CdHg2S2Se (C2) was studied in GLLB-SC, where its hole effective mass (harmonic mean over directions) equals 0.928 m_0.
MgRuGa (Pmmm) (+0.8% biaxial strain in the (100) plane) was studied in MACE-MPA-0 (machine-learned potential), where its volume equals 18.8 Å^3/atom.
TaCu2 (I4/mmm) was studied in DFT (PBEsol), where its ρ_ph(300 K) in the ab plane equals 14.80 uOhm cm, its c-axis ρ_e-ph at 300 K equals 22.88 uOhm cm, its electron-phonon coupling constant λ equals 0.806 and its electron mean free path (EMFP) at 300 K equals 3.971 nm.
Within PET-OMat-S (machine-learned potential), RbAuC2 (P42/mmc) is found to have a formation energy from the elements of 0.10 eV atom⁻¹.
Ti3VC4 (Pm-3m) was studied in r2SCAN meta-GGA, where its volume equals 9.8 Å^3/atom.
Within PBEsol+DMFT, Hf2Mn3Fe (R-3m) (+2% uniaxial strain along [0001]) is found to have a theoretical electronic band gap of 0.00 eV.
Within DFT-LDA, A15 tungsten is found to have a volume of 15.7 Å^3/atom. When it is measured, the volume is 16.42 Å³/atom (diffraction).
Cu2PdZn3 (P4/mmm) was studied in r2SCAN meta-GGA, where its theoretical electronic band gap equals 0.00 eV.